Calculated properties

Compound, Symmetry, Case, expt., Functional, Remark, Result
tetragonal Pd2Co3Fe5(101) surface, P4/mmm, 10.8 Å thick, -, GGA-PBEsol, -, electronic density of states near the Fermi level (within about 0.2 eV) 0.741 states/eV per atom; spin polarisation near the Fermi level -57.71 %
triclinic ordered PtSe1.6Te0.4, P-1, -, -, HSE06+D3(BJ), -, electronic density of states near the Fermi level (within about 0.4 eV) 0.220 states/eV per atom
corundum-type V2O3, -, "Sn_V center, substitution level 1/16", -, r²SCAN, -, a 5.018 angstrom; c lattice constant 14.02 angstrom; mean dopant–neighbour distance over the 6 closest atoms 2.065 angstrom; relative change in volume per atom 1.865 %
triclinic Hg2Cd3ZnS6, P1, -, -, HSE, -, heat of formation -0.6 eV per atom
rhombohedral ordered Cd0.25Hg0.75Te, R3m, "V_Te (q = 0) center (site 3 of 4), vs. pure elements, 32 atoms/cell", -, GGA-PBEsol, doubtful, formation enthalpy 1.9 eV
rhombohedral NbRbCl6, R-3, -, -, GGA-PBEsol, -, heat of formation -1.6 eV per atom
orthorhombic GaLaO3, -, "Y_La center, substitution level 1/8", undoped GaLaO3 (Pnma): band gap = 4.4 eV, GW (G0W0@r²SCAN), -, computed largest gap near EF 5.720 eV; computed E_gap (HOMO-LUMO) 5.720 eV
orthorhombic BaSi2, Pnma, "Cl substituting for Si (site 1 of 3), 6.25% Cl", "undoped BaSi2 (orthorhombic, BaSi2 type, Pnma): band gap = 1.3 eV (300 K, indirect; one of two listed values)", HSE, -, computed largest gap near EF 0.524 eV; computed E_gap (HOMO-LUMO) 0.524 eV; total magnetic moment per cell 1 μB; largest on-site spin moment 0.121 μB
La2Rh2In, P4/mbm, "Ce substituting for La, 1 in 12", -, r²SCAN, -, a 7.708 angstrom; c lattice constant 3.919 angstrom; mean dopant–neighbour distance over the 6 closest atoms 2.854 angstrom; relative change in volume per atom -0.547 %
cubic SnCd6O8, Fm-3m, "O_i (q = 0) center, vs. pure elements, 30 atoms/cell", -, LDA, doubtful: it includes the strain energy of another functional's geometry, formation enthalpy 0.9 eV
orthorhombic BeFr2Se2, Ibam, "Cu_Be center, substitution level 1/6", -, GGA-PBEsol, -, total magnetic moment per cell 1 μB; largest on-site spin moment 0.281 μB
InAl3As4, Pmm2, "Pb substituting for In, 1 in 4", -, r²SCAN, -, a 4.090 angstrom; cell length b 8.224 angstrom; c lattice constant 5.816 angstrom; mean dopant–neighbour distance over the 4 closest atoms 2.773 angstrom; relative change in volume per atom 1.339 %
monoclinic NaN3, -, -, -, B3LYP, -, computed band gap Eg 5.6 eV
PbSe2, I4/mcm, "V substituting for Pb, 25% V", -, r²SCAN, "doubtful: the moment doesn't fit the electron count, so bands are partly filled on this k-mesh", total magnetic moment per cell 2.752 μB; largest on-site spin moment 2.516 μB
monoclinic GaZn2NiIr2Zr3, Cm, -, -, r²SCAN, -, a 7.113 angstrom; cell length b 12.41 angstrom; c lattice constant 3.376 angstrom
Ca2RhPt3, R-3m, "neutral H interstitial, 24-atom cell, from the pure elements", -, PET-MAD-S 1.6 (machine-learned potential), -, formation enthalpy 0.0 eV